Computed values

Calculations on monoclinic In<sub>2</sub>GaAlP<sub>4</sub> [Cm] with r2SCAN yield a wavenumber of the lowest-lying optical phonon at the Brillouin zone centre (negative if imaginary) of 60.68 1/cm, a mean electronic dielectric constant ε$_{∞}$ of 8.962 and a long-wavelength refractive index n$_{∞}$ averaged over polarisation directions of 2.994.

With r2SCAN, we obtain for inverse Heusler Mn2CoAl [F-43m] (remark: doubtful) a wavenumber of the lowest-lying optical phonon at the Brillouin zone centre (negative if imaginary) of 169.4 1/cm.

Calculations on AgO [P4$_{2}$/mmc] with PET-OMAD-S (machine-learned potential) yield a wavenumber of the lowest-lying optical phonon at the Brillouin zone centre (negative if imaginary) of 113.9 1/cm.

With EAM (force field), we obtain for AlCo$_{4}$Ti [F$\bar{4}$3m] a wavenumber of the lowest-lying optical phonon at the Brillouin zone centre (negative if imaginary) of 45.00 1/cm.

Calculations on Ge$_{2}$HfTiO$_{6}$ [Amm2] with PBEsol yield a wavenumber of the lowest-lying optical phonon at the Brillouin zone centre (negative if imaginary) of -197.3 1/cm, a mean electronic dielectric constant ε$_{∞}$ of 6.033 and a long-wavelength refractive index n$_{∞}$ averaged over polarisation directions of 2.456.

Calculations on RuHfN$_{2}$ [P4/mmm] with PET-OMat-S (machine-learned potential) yield a wavenumber of the lowest-lying optical phonon at the Brillouin zone centre (negative if imaginary) of -128.1 1/cm.

With PBEsol, we obtain for Ga3AlP3As [P3m1] a wavenumber of the lowest-lying optical phonon at the Brillouin zone centre (negative if imaginary) of 55.54 1/cm.

Calculations on ordered W$_{0.5}$Mo$_{0.5}$Se$_{2}$ [P$\bar{6}$m2] ((0001) in-plane biaxial strain of -2%) with rev-vdW-DF2 yield a wavenumber of the lowest-lying optical phonon at the Brillouin zone centre (negative if imaginary) of 24.97 1/cm.

Calculations on Al$_{2}$GaP$_{3}$ [I$\bar{4}$m2] ((100) in-plane biaxial strain of -2%) with PBEsol yield a wavenumber of the lowest-lying optical phonon at the Brillouin zone centre (negative if imaginary) of 103.6 1/cm, a mean electronic dielectric constant ε$_{∞}$ of 9.013 and a long-wavelength refractive index n$_{∞}$ averaged over polarisation directions of 3.002.

Calculations on AlGaSc$_{2}$O$_{6}$ [Cm] with MACE-MPA-0 (machine-learned potential) yield a wavenumber of the lowest-lying optical phonon at the Brillouin zone centre (negative if imaginary) of 108.8 1/cm.

Calculations on 2H-AlCuO$_{2}$ (under 12 GPa pressure) with PBEsol yield a wavenumber of the lowest-lying optical phonon at the Brillouin zone centre (negative if imaginary) of 64.74 1/cm and a mean electronic dielectric constant ε$_{∞}$ of 5.818. In experiments on AlCuO2 (R-3m) at ambient pressure, the electronic permittivity is 5.1 (single crystal, in the basal plane, fit to refractive-index dispersion from interference fringes).

Calculations on InGa2YN4 [P-42m] with SevenNet-0 (machine-learned potential) yield a wavenumber of the lowest-lying optical phonon at the Brillouin zone centre (negative if imaginary) of 120.6 1/cm.

Calculations on Sn$_{4}$Mn$_{6}$HfGe$_{2}$ [P6/mmm] with PET-OMat-S (machine-learned potential) yield a wavenumber of the lowest-lying optical phonon at the Brillouin zone centre (negative if imaginary) of 49.86 1/cm.

Calculations on Ta$_{2}$TiCN$_{2}$ [P$\bar{6}$m2] with PET-OMat-S (machine-learned potential) yield a wavenumber of the lowest-lying optical phonon at the Brillouin zone centre (negative if imaginary) of 106.8 1/cm.

Calculations on rhombohedral Sb ((0001) biaxial strain, ε$_{∥}$ = +2%, ε$_{⊥}$ = 0) with PBE yield a wavenumber of the lowest-lying optical phonon at the Brillouin zone centre (negative if imaginary) of 99.35 1/cm.

With r2SCAN+rVV10, we obtain for ZrSiTe [P4/nmm] (-3% uniaxial strain parallel to [110]) (remark: doubtful: it relaxed to a cell whose proportions differ from the given one's by over 8%) a wavenumber of the lowest-lying optical phonon at the Brillouin zone centre (negative if imaginary) of 70.74 1/cm.

With PET-OMAD-S (machine-learned potential), we obtain for BAl$_{2}$AsSb$_{2}$ [P3m1] a wavenumber of the lowest-lying optical phonon at the Brillouin zone centre (negative if imaginary) of 52.14 1/cm.

With PET-OMAD-S (machine-learned potential), we obtain for CO$_{2}$ [C222$_{1}$] a wavenumber of the lowest-lying optical phonon at the Brillouin zone centre (negative if imaginary) of -126.2 1/cm.

With PBE, we obtain for NbAlO$_{4}$ [Cmmm] a wavenumber of the lowest-lying optical phonon at the Brillouin zone centre (negative if imaginary) of -97.41 1/cm, a mean electronic dielectric constant ε$_{∞}$ of 5.149 and a long-wavelength refractive index n$_{∞}$ averaged over polarisation directions of 2.269.

Calculations on rutile TiO$_{2}$ with r2SCAN yield a wavenumber of the lowest-lying optical phonon at the Brillouin zone centre (negative if imaginary) of 76.93 1/cm.

Calculations on AlMg [R$\bar{3}$m] (-3% uniaxial strain parallel to [1$\bar{1}$00]) with PBEsol yield a wavenumber of the lowest-lying optical phonon at the Brillouin zone centre (negative if imaginary) of 150.7 1/cm.

With PBE, we obtain for ordered Si$_{0.125}$Ge$_{0.875}$ [Amm2] (+2% [010] uniaxial strain, lateral dimensions fixed) a wavenumber of the lowest-lying optical phonon at the Brillouin zone centre (negative if imaginary) of 61.16 1/cm.

With PET-OMat-S (machine-learned potential), we obtain for CoNi2GeSi2 [Pm] a wavenumber of the lowest-lying optical phonon at the Brillouin zone centre (negative if imaginary) of 117.8 1/cm.

With r2SCAN, we obtain for Ge$_{2}$Si [Imm2] a wavenumber of the lowest-lying optical phonon at the Brillouin zone centre (negative if imaginary) of 93.34 1/cm.

Calculations on Ti2N2ClBr [Pmm2] (+1.5% biaxial strain in the (001) plane, other dimensions held) with MACE-MPA-0+D3(BJ) (machine-learned potential) yield a wavenumber of the lowest-lying optical phonon at the Brillouin zone centre (negative if imaginary) of 80.87 1/cm.

Calculations on an atomically thin sheet of GaS (in-plane ε$_{xx}$ = ε$_{yy}$ = +3%) with r2SCAN yield a wavenumber of the lowest-lying optical phonon at the Brillouin zone centre (negative if imaginary) of 72.70 1/cm.

With PBEsol, we obtain for LaAg2Al3 [P6/mmm] a wavenumber of the lowest-lying optical phonon at the Brillouin zone centre (negative if imaginary) of 94.83 1/cm.

With PBE, we obtain for BeSc2P2S [P-6m2] a wavenumber of the lowest-lying optical phonon at the Brillouin zone centre (negative if imaginary) of 37.62 1/cm.

Calculations on MnMgSSe [Pmm2] with PET-OMat-S (machine-learned potential) (remark: not the ground state) yield a wavenumber of the lowest-lying optical phonon at the Brillouin zone centre (negative if imaginary) of 81.08 1/cm.

Calculations on HfCrN2 [P-6m2] with SevenNet-l3i5 (machine-learned potential) yield a wavenumber of the lowest-lying optical phonon at the Brillouin zone centre (negative if imaginary) of -101.3 1/cm.

Calculations on Bi$_{2}$Ag$_{3}$SbS$_{6}$ [P$\bar{3}$m1] with PBE yield a wavenumber of the lowest-lying optical phonon at the Brillouin zone centre (negative if imaginary) of -75.07 1/cm.

Calculations on ordered ZnSe$_{0.5}$Te$_{0.5}$ [R3m] with Stillinger-Weber (force field) yield a wavenumber of the lowest-lying optical phonon at the Brillouin zone centre (negative if imaginary) of 76.18 1/cm.